[r2SCAN, quasi-harmonic to first order] Cr4GeSe8 (No. 216): r²SCAN orientation-averaged coefficient of linear thermal expansion at 300 K = 11.0 ×10⁻⁶ K⁻¹, mean linear CTE (300–1000 K, r2SCAN) = 11.5 ×10⁻⁶ K⁻¹, thermodynamic Gruneisen parameter γ_th at T = 300 K from the r2SCAN meta-GGA = 0.988, r2SCAN thermal pressure coefficient at 300 K = 1.73 MPa/K
[r2SCAN, quasi-harmonic to first order] CrFeSi2 (No. 4): r²SCAN orientation-averaged coefficient of linear thermal expansion at 300 K = 11.1 ×10⁻⁶ K⁻¹, mean linear CTE (300–1000 K, r2SCAN) = 12.35 ×10⁻⁶ K⁻¹, thermodynamic Gruneisen parameter γ_th at T = 300 K from the r2SCAN meta-GGA = 1.82, r2SCAN thermal pressure coefficient at 300 K = 5.58 MPa/K
[r2SCAN, quasi-harmonic to first order] LaRhP (No. 109): r²SCAN orientation-averaged coefficient of linear thermal expansion at 300 K = 9.0 ×10⁻⁶ K⁻¹, mean linear CTE (300–1000 K, r2SCAN) = 9.6 ×10⁻⁶ K⁻¹, thermodynamic Gruneisen parameter γ_th at T = 300 K from the r2SCAN meta-GGA = 1.711, r2SCAN thermal pressure coefficient at 300 K = 3.29 MPa/K
[r2SCAN, quasi-harmonic to first order] G-phase Ti6Ni7Al16: r²SCAN orientation-averaged coefficient of linear thermal expansion at 300 K = 9.9 ×10⁻⁶ K⁻¹, mean linear CTE (300–1000 K, r2SCAN) = 10.9 ×10⁻⁶ K⁻¹, thermodynamic Gruneisen parameter γ_th at T = 300 K from the r2SCAN meta-GGA = 1.60, r2SCAN thermal pressure coefficient at 300 K = 4.17 MPa/K
[r2SCAN, quasi-harmonic to first order] Si2ON2 (No. 36): r²SCAN orientation-averaged coefficient of linear thermal expansion at 300 K = 1.1 ×10⁻⁶ K⁻¹, mean linear CTE (300–1000 K, r2SCAN) = 2.6 ×10⁻⁶ K⁻¹, thermodynamic Gruneisen parameter γ_th at T = 300 K from the r2SCAN meta-GGA = 0.24, r2SCAN thermal pressure coefficient at 300 K = 0.45 MPa/K [measured: linear thermal expansion coefficient 3.55 10⁻⁶/K (polycrystal, 100% dense, 293 to 1073 K, differential dilatometry)]
[r2SCAN, quasi-harmonic to first order] B20 FeSi: r²SCAN orientation-averaged coefficient of linear thermal expansion at 300 K = 8.38 ×10⁻⁶ K⁻¹, mean linear CTE (300–1000 K, r2SCAN) = 9.3 ×10⁻⁶ K⁻¹, thermodynamic Gruneisen parameter γ_th at T = 300 K from the r2SCAN meta-GGA = 1.45, r2SCAN thermal pressure coefficient at 300 K = 4.70 MPa/K [measured: linear thermal expansion coefficient 13 10⁻⁶/K (298 K)]
[r2SCAN, quasi-harmonic to first order] NaTa3O8 (No. 14): r²SCAN orientation-averaged coefficient of linear thermal expansion at 300 K = 6.3 ×10⁻⁶ K⁻¹, mean linear CTE (300–1000 K, r2SCAN) = 7.5 ×10⁻⁶ K⁻¹, thermodynamic Gruneisen parameter γ_th at T = 300 K from the r2SCAN meta-GGA = 0.90, r2SCAN thermal pressure coefficient at 300 K = 2.31 MPa/K
[r2SCAN, quasi-harmonic to first order] LaMg2Ni9 (No. 166): r²SCAN orientation-averaged coefficient of linear thermal expansion at 300 K = 11.78 ×10⁻⁶ K⁻¹, mean linear CTE (300–1000 K, r2SCAN) = 12.6 ×10⁻⁶ K⁻¹, thermodynamic Gruneisen parameter γ_th at T = 300 K from the r2SCAN meta-GGA = 1.62, r2SCAN thermal pressure coefficient at 300 K = 4.76 MPa/K